| compound | space group | case | method | result | experiment |
|---|---|---|---|---|---|
| tetragonal ordered Hg0.2Mg0.8S | I-4m2 | - | GGA-PBEsol | bulk modulus 58 GPa | - |
| CrSi2 | Fddd | +3% biaxial strain in the (001) plane | revM06 | volume 11.8 Å³/atom | unstrained CrSi2 (P6422): volume = 12.02 Å³/atom (diffraction) |